First-principles data

r²SCAN predicts that Cu3AsTe4 (Pmn21) has a density of states within about 0.4 eV of the Fermi level of 0.398 states/eV per atom. r2SCAN+rVV10 predicts that tetragonal AgCo₃Al₄ (P4/mmm, no. 123) has a density of states within about 0.2 eV of the Fermi level of 0.445 states/eV per atom. N12 predicts that orthorhombic CaCuO₂ (Cmmm, no. 65) has a volume of 11.5 Å³/atom. GGA-PBEsol predicts that Ga2PAs (Cm) (+1% biaxial strain in the (010) plane) (remark: doubtful) has a mean electronic relative permittivity of 12.31 and a long-wavelength refractive index (mean over directions) of 3.509. r²SCAN predicts that tetragonal Cu₅Al₄ (I4/mmm, no. 139) (uniaxial [100] strain of -3%) has a volume of 12.7 Å³/atom. HSE predicts that tetragonal InRuNi₂C (P4/mmm, no. 123) has a calculated band gap of 0.00 eV. r²SCAN gives brownmillerite Sr₂In₂O₅ (Ima2, no. 46) (uniaxial [010] strain of -1%) a volume of 15.6 Å³/atom. Measurements on unstrained Sr2In2O5 (Ima2) find a volume of 15.46 Å³/atom (diffraction). SOGGA gives tetragonal BaLiPt (P4/nmm, no. 129) an elastic constant C44 of 23.75 GPa, a Poisson's ratio (Hill average) of 0.301, a longitudinal speed of sound in a polycrystal of 2.854 km/s, a transverse speed of sound in a polycrystal of 1.522 km/s and an elastic Debye temperature of 177.8 K. GGA-PBEsol predicts that GaAlPAs (Pmm2) has a volume of 21.5 Å³/atom. GGA-PBEsol gives trigonal CsNiIrCl₆ (P312, no. 149) a shear modulus (Hill average) of 10.24 GPa, a Young's modulus (Hill average) of 26.81 GPa, an elastic constant C11 of 48.78 GPa, an elastic constant C12 of 19.17 GPa, an elastic constant C13 of 12.88 GPa and an elastic constant C33 of 30.66 GPa. mBEEF predicts that InAsF6 (R-3) has a volume of 15.9 Å³/atom. r2SCANh predicts that rhombohedral La₂PbHfO₆ (R3, no. 146) has an onset of strong absorption (10 per μm) of 4.300 eV, a reflectance at 589 nm of 13.79 %, a refractive index at 589 nm of 2.182, an extinction coefficient at 589 nm of 0.000, a refractive index at 193 nm of 2.841 and an extinction coefficient at 193 nm of 0.953. r²SCAN gives In2PbMgCl6 (R-3) a mean electron effective mass of 0.66 m_e. HSE predicts that monoclinic LaYRe₂CSi₂ (Cm, no. 8) has a calculated band gap of 0.00 eV. r2SCAN+rVV10 predicts that orthorhombic PbCO₃ (Pmmn, no. 59) (under 2 GPa) has a longest distance from C to its first shell of neighbours of 1.303 Å and a change in volume of -2.865 %. r2SCAN0 gives monoclinic Ag₂SbGaTe₄ (C2, no. 5) a calculated band gap of 1.56 eV. GGA-PBEsol predicts that CdGa3 (Cmmm) (-1% uniaxial strain along [010]) has a density of states within about 0.2 eV of the Fermi level of 0.346 states/eV per atom and a uniaxial stress, positive in tension of -0.099 GPa. HISS gives monoclinic AgZnBi (C2/m, no. 12) (+2.4% biaxial strain in (010), no Poisson relaxation) a density of states within about 0.2 eV of the Fermi level of 0.184 states/eV per atom, an energy relative to the unstrained cell of 4.610 meV/atom and a mean in-plane stress, positive in tension of 1.193 GPa. optB88-vdW gives tetragonal MgLaAgSn₂ (I4̄m2, no. 119) a volume of 26.1 Å³/atom. GGA-PBEsol predicts that tetragonal Fe₇Al (I4/mmm, no. 139) (biaxially strained by +3.6% in the (001) plane) has a density of states within about 0.2 eV of the Fermi level of 1.024 states/eV per atom, a spin polarisation near the Fermi level of -3.24 %, a largest spin moment on one atom of 2.263 μB, a magnetocrystalline anisotropy (positive for an easy axis) of -0.054 meV/atom, a magnetocrystalline anisotropy per volume (positive for an easy axis) of -0.761 MJ/m³ and an orbital moment of the most magnetic element of 0.051 μB. r²SCAN gives triclinic MgAs₄O₈ (P1̄, no. 2) a mean electron effective mass of 0.96 m_e. HSE predicts that orthorhombic Hf₂TiSiO₈ (Cmm2, no. 35) has a calculated band gap of 3.74 eV. LDA gives trigonal In₄Ga₂N₅As (P3m1, no. 156) a density of states within about 0.4 eV of the Fermi level of 0.194 states/eV per atom. rVV10 gives triclinic C₆H₈N₁₀O₁₀ (P1̄, no. 2) (+1% biaxial strain in (001), no Poisson relaxation) (remark: doubtful) a hole mass (harmonic mean over directions) of 2.794 m_e.